Computed values

We ran DFT (PBEsol) on the point defect Hᵢ in Sc₄HfN₅ [Immm, No. 71] and found that its binding energy Eb of one inserted H atom is -1.32 eV, its relaxation volume of one H interstitial is 2.6 Å3 and its change in the cell's net magnetic moment due to a single hydrogen interstitial is 0.00 Bohr magnetons.

When CuMg₁₄AlO₁₆ [Pmmm, No. 47] is calculated with r2SCAN meta-GGA, the mean atomic volume is 9.3 Å3/atom.

When yttrium platinum bismuth [F4̄3m, No. 216] is calculated with r2SCAN meta-GGA, the formation enthalpy is -1.17 eV per atom.

We ran r2SCAN meta-GGA on Nb4CrSi3 [I4/mcm] and found that its formation enthalpy is -0.64 eV per atom.

We ran r²SCAN, against HSE06's band edges on N on O's site in ilmenite-type CuVO3 [R-3] and found that its distance of the deepest charge transition level from the closer band edge is 0.07 eV and its dopant acceptor ionisation energy from the valence-band edge is 0.07 eV.

When rock-salt stannous telluride (spin-paired calculation) is calculated with HSEsol, the calculated smallest direct gap is 0.06 eV and the ρ is 6.60 g/cm3. Experimentally, SnTe (Fm-3m) has a band gap of 0.2 eV and a density of 6.48 g/cm³.

When the point defect Ge(Se) in Te₂SeO₇ [Pmn2₁, No. 31] is calculated with r²SCAN+rVV10, against HSE06's band edges, the acceptor transition level relative to the valence band maximum is 1.40 eV, the distance of the deepest charge transition level from the closer band edge is 1.40 eV, the defect PL peak position is 2.21 eV and the classical energy barrier to non-radiative capture at the defect is 1.27 eV.

When MgNi₃P₂ [C2/m, No. 12] is calculated with r2SCAN meta-GGA, the B0 is 159 GPa.

We ran r2SCAN meta-GGA on Zr₃₆F [P3̄m1, No. 164] (spin-paired calculation) and found that its ρ is 6.44 g/cm3, its cohesion energy is 5.66 eV per atom and its density of states at the Fermi energy is 0.771 per eV per atom.

We ran r²SCAN+rVV10 on InZr₃N₂ [P6₃/mmc, No. 194] and found that its elongation of the Wulff shape is 1.15, its Wulff shape flatness is 1, its fraction of the Wulff shape covered by the predominant {hkl} family is 48 %, its average surface energy γ_avg of the Wulff particle is 1.926 J/m^2, its 5 nm particle formation energy is -1.264 eV per atom and its sphericity of the Wulff shape is 0.94.

When EuZn₅ [P6/mmm, No. 191] is calculated with r²SCAN+rVV10, the calculated band gap is 0.00 eV.

When Co₅Al [P6̄2m, No. 189] is calculated with r2SCAN meta-GGA, the formation enthalpy is -0.07 eV per atom.